{"compound": "Pb2ZrSnO6", "space_group": "P4/mmm, #123", "method": "DFT (PBEsol)", "volume [Å³/atom]": 13.9}
{"compound": "nickel", "space_group": "Im-3m, #229", "system": "4.5 GPa", "method": "MEAM (force field)", "volume [Å³/atom]": 10.7, "experiment": "Ni (Fm-3m) at ambient pressure: volume = 10.94 Å³/atom (diffraction)"}
{"compound": "In2AlNP2", "space_group": "P3m1", "method": "MACE-MPA-0 (machine-learned potential)", "volume [Å³/atom]": 20.8}
{"compound": "SnSi2Ge3", "space_group": "Imm2", "system": "+2.4% biaxial strain in the (001) plane", "method": "GFN1-xTB (tight binding)", "volume [Å³/atom]": 24.9}
{"compound": "ScPb2TaO6", "space_group": "Amm2", "method": "DFT (r2SCAN)", "volume [Å³/atom]": 13.8}
{"compound": "Sc2InAl2N5", "space_group": "Immm, #71", "system": "uniaxial [100] strain of +1.5%", "method": "DFT (r2SCAN)", "volume [Å³/atom]": 10.7}
{"compound": "Ga13Ge2", "space_group": "R-3m", "method": "DFT (PBE)", "volume [Å³/atom]": 24.5}
{"compound": "Ba2SbNbTe6", "space_group": "P-3m1, #164", "method": "DFT (PBEsol)", "volume [Å³/atom]": 33.5}
{"compound": "Ba3MnVO7", "space_group": "I4mm, #107", "method": "PBE+U", "volume [Å³/atom]": 14.3}
{"compound": "BaSnO2S", "space_group": "P4/mmm, #123", "method": "DFT (PBEsol)", "volume [Å³/atom]": 17.8}
{"compound": "Cu4InGa3O8", "space_group": "C2/m, #12", "method": "MACE-MPA-0 (machine-learned potential)", "volume [Å³/atom]": 12.2}
{"compound": "Ga4N3As", "space_group": "P3m1", "system": "-1.5% uniaxial strain along [1-100]", "method": "DFT (LDA)", "volume [Å³/atom]": 13.3}
{"compound": "wurtzite BP", "space_group": "P63mc", "method": "PBEsol+D3(BJ)", "volume [Å³/atom]": 11.3, "experiment": "BP (F-43m): volume = 11.77 Å³/atom (diffraction)"}
{"compound": "MgCd3O4", "space_group": "P3m1, #156", "method": "DFT (PBEsol)", "volume [Å³/atom]": 15.1}
{"compound": "TaSi2C3", "space_group": "P3m1, #156", "system": "biaxial ε∥ = -0.5%, (11-20) plane", "method": "DFT (PBE)", "volume [Å³/atom]": 11.7}
{"compound": "Ti2CS", "space_group": "P63/mmc", "system": "at 2 GPa", "method": "DFT (PBE)", "volume [Å³/atom]": 12.4, "experiment": "Ti2CS (P63/mmc) at ambient pressure: volume = 12.49 Å³/atom (diffraction)"}
{"compound": "ZnTe", "space_group": "F-43m", "system": "+0.5% biaxial strain in the (001) plane", "method": "DFT (PBEsol)", "volume [Å³/atom]": 27.9, "experiment": "unstrained ZnTe (F-43m): volume = 28.08 Å³/atom (diffraction)"}
{"compound": "ErCo12B6", "space_group": "R-3m, #166", "method": "DFT (PBE)", "volume [Å³/atom]": 9.8}
{"compound": "WSTe", "space_group": "R3m, #160", "system": "biaxial ε∥ = +1%, (0001) plane", "method": "PBE+D3(BJ)", "volume [Å³/atom]": 20.9}
{"compound": "PbSiCSn", "space_group": "P3m1, #156", "method": "DFT (PBE)", "volume [Å³/atom]": 23.1}
{"compound": "potassium iron trifluoride", "space_group": "P4/mmm, #123", "system": "1.5 GPa", "method": "SevenNet-0 (machine-learned potential)", "volume [Å³/atom]": 14.2, "experiment": "KFeF3 (Pm-3m) at ambient pressure: volume = 13.98 Å³/atom (diffraction)"}
{"compound": "Ir2Ni", "space_group": "P-3m1, #164", "method": "DFT (LDA)", "volume [Å³/atom]": 12.9}
{"compound": "Ru2PdNiSi4", "space_group": "Pm", "method": "DFT (PBEsol)", "volume [Å³/atom]": 13.2}
{"compound": "CsKNiF4", "space_group": "P4/mmm, #123", "method": "PBE+U", "volume [Å³/atom]": 17.7}